| formula | symmetry | case | functional | remark | result | experiment |
|---|---|---|---|---|---|---|
| VNi2AlO6 | R3, no. 146 | - | BLYP | - | largest spin moment on one atom 1.490 μB | - |
| PdCo2F6 | Cmce | - | PBE+U | - | largest spin moment on one atom 2.780 μB | - |
| La3V5SnO14 | C2, no. 5 | - | r²SCAN | - | largest spin moment on one atom 1.820 μB | - |
| Bi2Mn2Ga2O9 | Pbam, no. 55 | - | r²SCAN | - | largest spin moment on one atom 3.700 μB | - |
| Cs3Co2F9 | P6_3/mmc, no. 194 | - | r²SCAN | - | largest spin moment on one atom 3.190 μB | - |
| CsKMnF6 | Cmcm | - | r²SCAN | - | largest spin moment on one atom 2.820 μB | - |
| Tl5MnF9 | Pmc2_1, no. 26 | - | PBE+U | - | largest spin moment on one atom 3.000 μB | - |
| Mg4InCrO7 | P6_3/mmc, no. 194 | - | PBE+U | - | largest spin moment on one atom 3.010 μB | - |
| MnNiF4 | Cmmm, no. 65 | -2.4% [100] uniaxial strain | PBE+U | - | largest spin moment on one atom 4.684 μB | - |
| Cs3VGe2O7 | C2/c, no. 15 | - | r²SCAN | - | largest spin moment on one atom 1.820 μB | - |
| TiVO4 | I-4m2, no. 119 | initial space group Imm2 | HSE | - | largest spin moment on one atom 0.802 μB | - |
| MnAs2O6 | P-31m, no. 162 | -1.6% [11-20] uniaxial strain | GGA-PBE | - | largest spin moment on one atom 4.519 μB; energy relative to the unstrained cell 2.293 meV/atom; uniaxial stress, positive in tension -4.038 GPa | - |
| chromium(III) selenide | R-3, no. 148 | +2.25% [0001] uniaxial strain | DFT-LDA | - | largest spin moment on one atom 2.436 μB; density of states within about 0.2 eV of the Fermi level 0.188 states/eV per atom | unstrained Cr2Se3 (R-3): ordered moment = 2.6 μB (for Cr, 6.5 K, quoted from the magnetic structure study of Adachi et al.) |
| Ni3Cu4 | C2/m, no. 12 | [010] axis strained by +1.5%, remaining dimensions unchanged | GGA-PBE | - | largest spin moment on one atom 0.201 μB | - |
| Hf2VS6 | P-3m1, no. 164 | - | GGA-PBE | - | largest spin moment on one atom 1.410 μB | - |
| manganese aluminum | Pm-3m, no. 221 | cell parameters taken from MnZn | GGA-PBE | - | largest spin moment on one atom 2.664 μB | unstrained MnAl (τ, P4/mmm): ordered moment = 1.94 μB (for Mn) |
| Ba2RuNbO6 | P4/mmm | - | HSE | - | largest spin moment on one atom 0.829 μB | - |
| CuSnF6 | P-1 | - | GGA-PBEsol | - | largest spin moment on one atom 0.741 μB | - |
| GdHfMn4 | P6_3/mmc, no. 194 | - | PBE+U | - | largest spin moment on one atom 7.030 μB | - |
| Pd2Ni5 | R-3m, no. 166 | AFM, alternating (11-20) planes | GGA-PBEsol | - | largest spin moment on one atom 0.174 μB; energy relative to the ferromagnetic start 64.18 meV per Ni atom | - |
| barium monoferrite (BaFe2S4) | I4/m, no. 87 | +1% [100] uniaxial strain | DFT-LDA | - | largest spin moment on one atom 2.544 μB | - |
| perovskite RbVF3 | - | - | GGA-PBEsol | - | largest spin moment on one atom 2.159 μB | - |
| CoCrNiO4 | Imma, no. 74 | - | r²SCAN | - | largest spin moment on one atom 2.830 μB | - |
| Ba4TiV2O10 | I4/mmm, no. 139 | - | PBE+U | - | largest spin moment on one atom 1.000 μB | - |
| MoVSe4 | P-6m2, no. 187 | - | rev-vdW-DF2 | - | largest spin moment on one atom 0.834 μB | - |
| NaLiTiCoO4 | Cm, no. 8 | shear strain of +4.5% between the [001] and [010] directions | GGA-PBE | doubtful | largest spin moment on one atom 2.536 μB | - |
| LaNi4Sn2 | I4/mcm | - | GGA-PBE | - | largest spin moment on one atom 0.000 μB | - |
| Ca2Cr2O5 | Pbam | - | r2SCAN+rVV10 | not the ground state | largest spin moment on one atom 2.288 μB | - |
| spinel CdCr2S4 | Fd-3m | spins alternating (001) planes | GGA-PBE | - | largest spin moment on one atom 2.976 μB | CdCr2S4 (normal cubic spinel, Fd-3m): ordered moment = 3 μB (single crystal, for Cr, 2 K, SQUID magnetometry) |
| Ti3VO8 | Cmmm, no. 65 | initial structure: Cmmm, form 1 | GGA-PBEsol | - | largest spin moment on one atom 0.657 μB | - |
| GeCrTe3 | - | two-dimensional (2D) nanosheet, biaxial strain ε_∥ = +3.6% | HSE | - | largest spin moment on one atom 3.505 μB | - |
| BaMnSb2 | I4/mmm, no. 139 | -0.75% [110] uniaxial strain | AM05 | - | largest spin moment on one atom 4.065 μB | BaMnSb2 (I4/mmm): ordered moment = 3.95 μB (for Mn, at 4 K, by neutron diffraction, on a single crystal) |